Calculated properties

Task: estimate the LDA result for WNb2S4Se2 (P3m1).
Answer: calculated E_g 0.00 eV

Task: estimate the HSE06 result for Ag1 Cu3 Pd2 (#139).
Answer: calculated E_g 0.00 eV

Q: What does M05-2X give for Au1 La5 S8 (#82)?
A: The calculated E_g is 4.06 eV.

Q: What does r2SCAN+SOC give for Ge1 Si1 Ta1 (#151) (uniaxial strain ε = -2.4% along [0001])?
A: The calculated E_g is 0.00 eV.
In the lab, unstrained Ge1 Si1 Ta1 (phase not stated) shows a band gap of 0 eV (metallic, no gap).

Q: What does r²SCAN give for Ba1 Cu2 S2 (#139) (shear strain of +1.8% between the [001] and [100] directions)?
A: The calculated E_g is 0.75 eV.
In the lab, unstrained Ba1 Cu2 S2 (phase not stated) shows a band gap of 2.3 eV.

Q: What does LDA give for Al4 Co1 Rh2 Ru1 (#166)?
A: The calculated E_g is 0.00 eV.

Q: What does optB88-vdW give for Al8PAs3Sb4 (C2) (+0.75% uniaxial strain along [010])?
A: The calculated E_g is 1.34 eV.

Task: estimate the HSE06 result for Ba4 Br10 Sn1 (#87).
Answer: calculated E_g 4.42 eV

Task: estimate the HSE06 result for As2 Co1 Rh1 (#26).
Answer: calculated E_g 0.00 eV

Q: What does WC give for Cu2 S3 Ti1 (#9)?
A: The calculated E_g is 0.52 eV.

Task: estimate the B1WC result for tin disulfide (#166) (uniaxial strain ε = +2.4% along [1-100]).
Answer: calculated E_g 2.05 eV
Experimentally, unstrained SnS2 (2H polytype, hexagonal layered, P-3m1) has a band gap of 2.48 eV (single crystal, 0 K, FTIR optical absorption).

Q: What does HSE06+D3 give for C3H9ClPb (#11)?
A: The calculated E_g is 5.13 eV.

Task: estimate the HSE06+D3(BJ) result for C6H4ClNO (P21) (-2% biaxial strain in the (100) plane).
Answer: calculated E_g 2.03 eV

Q: What does HSE06 give for Be1 C2 Hg1 N4 (#21)?
A: The calculated E_g is 2.72 eV.

Q: What does PBEsol give for B1 In5 P6 (#12) (at a pressure of 15 GPa)?
A: The calculated E_g is 0.00 eV.

Q: What does MVS give for Be2 Cu1 Sc1 Te4 (#39)?
A: The calculated E_g is 1.30 eV.